* NbNiGe2Si2 (C2): r²SCAN formation energy from the elements 0.08 eV per atom
* Au3Cd2 (C2/m): PBEsol lattice constant a 9.143 Å, b lattice parameter 4.146 Å, c 6.490 Å, mass density 15.11 g/cm3, ⟨dNN⟩ 2.879 Å, angle between the a and c axes of the conventional cell 133.2 deg
* GeBiSbTe4 (R3m, No. 160), -1.5% biaxial strain in the (0001) plane, other dimensions held: LDA theoretical smallest valence-to-conduction band gap at the same k-point 0.186 eV; vs experiment: unstrained GeBiSbTe4 (trigonal, R-3m): band gap 0.2 eV
* LiHgP (lithium mercury phosphide) (F-43m, No. 216): PBE (remark: doubtful: the k-mesh, or the interpolation on it, may be too coarse; without LO-TO splitting) top zone-centre optical mode 236 cm^-1
* Cd3HgZnTe5 (cadmium mercury zinc telluride) (Cm, No. 8): PBE direction-averaged hole mass mh (harmonic mean) 0.122 m0
* Zr2NiCo3 intermetallic (R-3m, No. 166): MACE-MPA-0 (machine-learned potential) K0 174 GPa
* NiSn3O2F10 (C2/m): PBE+U formation energy from the elements -2.52 eV per atom
* ordered Hf0.75Zr0.25O2 (Amm2, No. 38), +3% uniaxial strain along [001], other dimensions held: PBEsol E_strained − E_unstrained 8.525 meV per atom, uniaxial stress (tension positive) 8.385 GPa
* ordered Zr0.5Ti0.5N (P-3m1, No. 164): PW91 theoretical band gap 0.00 eV
* rock-salt PbSe (Fm-3m, No. 225): LDA cell volume per atom 27.4 A^3/atom; vs experiment: volume 28.67 Å³/atom (298 K, diffraction)
* WP (tungsten phosphide) (I4_1md, No. 109): LDA density of electronic states g(E) within roughly 0.2 eV on either side of the Fermi level 0.525 states/eV per atom, mean carrier speed at the Fermi energy 4.786 10⁵ m/s
* infinite-layer CaFeO2 (P4/mmm, No. 123): PBEsol (remark: doubtful) magnetization M 0.73 μ_B/atom
* β′-NbRu, at 6 GPa: PBE cell volume per atom 15.6 A^3/atom; vs experiment: NbRu (P4/mmm) at ambient pressure: volume 15.21 Å³/atom (diffraction)
* NbZn3 intermetallic (Pm-3m, No. 221), on the lattice of MnZn3: LAK theoretical band gap 0.00 eV
* B2 CoFe (Pm-3m, No. 221): r²SCAN cell volume per atom 11.4 A^3/atom; vs experiment: volume 11.66 Å³/atom (diffraction)
* hexagonal YGaO3 (P63cm): PBEsol formation energy from the elements -2.81 eV per atom
* AlAs (aluminum arsenide), at 4 GPa: PBE lattice constant a 5.636 Å, mass density 3.781 g/cm3, ⟨dNN⟩ 2.440 Å; vs experiment: AlAs (zincblende, F-43m) at ambient pressure: a = 5.66 Å (291 K), density 3.76 g/cm³ (calculated from lattice parameter)
* zinc-blende CuI: revTPSS Poisson's ratio νH in the Hill approximation 0.356, aggregate compressional wave velocity VP 3.262 km s⁻¹, polycrystalline shear wave velocity 1.541 km s⁻¹, θD from the mean sound velocity 172.3 K; vs experiment: longitudinal speed of sound 2.797 km/s (zincblende, single crystal, 300 K, Hill average of single-crystal constants, ultrasonic pulse), Debye temperature 181 K (zincblende)
* MnCoPtNi intermetallic (Pmmm, No. 47): LDA DOS at the Fermi level 1.066 states/eV per atom, mean carrier speed at the Fermi energy 2.773 10⁵ m/s, near-EF spin polarization 40.44 %, max. atomic spin moment ms 2.595 Bohr magnetons
* In4PAs3 (Cmm2), +3.6% biaxial strain in the (100) plane: GFN1-xTB (tight binding) cell volume per atom 28.7 A^3/atom
* Ni2In3 intermetallic (P-3m1, No. 164): LDA cell volume per atom 16.9 A^3/atom; vs experiment: volume 17.65 Å³/atom (diffraction)
* InGaO3 (indium gallium oxide) (I4/mcm, No. 140), at 9 GPa: PBE+D3(BJ) theoretical smallest valence-to-conduction band gap at the same k-point 0.504 eV; vs experiment: InGaO3 (β-Ga2O3 type, C2/m) at ambient pressure: band gap 3.3 eV (approximate)
* Mg4NSbI2 (I-4m2, No. 119): LDA formation energy from the elements -0.56 eV per atom
* Ga6Te3Se2S, 2D sheet: HSE06@PBE theoretical smallest valence-to-conduction band gap at the same k-point 2.150 eV
* τ2-Cr3Al9Si: PBE lattice constant a 7.511 Å, c 7.822 Å
* Nb2WMoSe8 (Pmm2): r2SCAN+D3(BJ) density of electronic states g(E) within roughly 0.4 eV on either side of the Fermi level 0.475 states/eV per atom
* CuCrS2 (copper chromium sulfide) (R-3m, No. 166): PBE direction-averaged hole mass mh (harmonic mean) 0.543 m0, max. atomic spin moment ms 2.795 Bohr magnetons; vs experiment: CuCrS2 (R3m): ordered moment 2.37 μB (for Cr, by neutron diffraction)
* wurtzite MgTe, +3% biaxial strain in the (10-10) plane: PBEsol c 7.636 Å, mass density 3.674 g/cm3, ⟨dNN⟩ 2.797 Å, shortest center-to-vertex distance in the Te coordination polyhedron 2.797 Å, longest Te–X distance (X = first-shell neighbor) 2.835 Å, strain perpendicular to the (10-10) plane -3.152 %; vs experiment: unstrained MgTe (wurtzite (B4), P63mc): a = 4.53, c = 7.36 Å; unstrained MgTe (wurtzite, P63mc): density 3.85 g/cm³
* SnGeO4 (Cmmm): PET-OMat-S (machine-learned potential) lowest zone-center optical phonon frequency (negative if imaginary) 84.76 cm^-1
* HfRuPtSi2 (hafnium ruthenium platinum silicide) (I-4m2, No. 119): PBE elastic stiffness constant C33 351.8 GPa, elastic stiffness constant C44 66.73 GPa, free-carrier plasma energy averaged over all directions 4.884 eV, free-carrier plasma energy in the ab plane 4.289 eV, c-axis unscreened plasma energy 5.897 eV, ρ0λ averaged over transport directions 13.35 10⁻¹⁶ Ω m²
* bct In, at 4 GPa: PBE mass density 7.591 g/cm3, ⟨dNN⟩ 3.263 Å, relative change in volume ΔV/V0 -8.513 %; vs experiment: In (A6, I4/mmm) at ambient pressure: density 7.31 g/cm³ (298 K)
* MnCoN (Pnma): LDA (remark: doubtful: it includes the strain energy of another functional's geometry) formation energy from the elements -0.25 eV per atom